DFT results

Pt-Hg compound PtHg2 (P4/mmm, #123) by r2SCAN => calculated energy gap 0.0 eV
hexagonal Ge2Sb2Te5 (P-3m1), on the lattice of Ge2Bi2Te5 by GLLB-SC => calculated energy gap 0.9 eV; vs experimental value: unstrained Ge2Sb2Te5 (hexagonal, P-3m1): optical gap 0.5 eV
SrTiO3 (P4mm) by LAK (remark: doubtful) => calculated energy gap 2.4 eV; vs experimental value: SrTiO3 (cubic perovskite): band gap 3.25 eV (indirect)
zinc blende silicon carbide, +1.5% uniaxial strain along [110] by GFN1-xTB (tight binding) => calculated energy gap 1.8 eV; vs experimental value: unstrained SiC (3C, F-43m): band gap 2.3 eV (indirect)
Ir2NiAgAl4 (Cmmm) by PBEsol => calculated energy gap 0.0 eV
PbAl2ZrO6 (I-42m), at 5 GPa by GLLB-SC => calculated energy gap 3.6 eV
LaCuSTe (P2_1/c, #14), +1.5% biaxial strain in the (010) plane by HSEsol => calculated energy gap 1.0 eV
chalcopyrite magnesium silicon arsenide by PBEsol => calculated energy gap 1.1 eV; vs experimental value: band gap 1.83 eV
Ca3CTe (Pm-3m, #221) by TPSS => calculated energy gap 0.0 eV
ScAl2GaO6 (R3) by PBEsol => calculated energy gap 4.4 eV
CaSrHf2O6 (calcium strontium hafnium oxide) (P4/mmm, #123), at 12 GPa by PBE => calculated energy gap 3.8 eV
Cd2SSe (P-4m2), +3.6% shear strain between [100] and [001] by GW (G0W0 from PBE) => calculated energy gap 1.5 eV
PbSb2Te4 (I-4m2, #119) by PBE => calculated energy gap 0.0 eV
Na-Ga compound Na2Ga (I4/mcm, #140), on the lattice of Na2Au by PBE => calculated energy gap 0.0 eV
Sc2GaAlN4 (scandium gallium aluminum nitride) (P3m1, #156), +1.6% biaxial strain in the (0001) plane by PBE => calculated energy gap 2.6 eV
Sn4SOSeTe (Pm, #6) by rVV10 => calculated energy gap 0.3 eV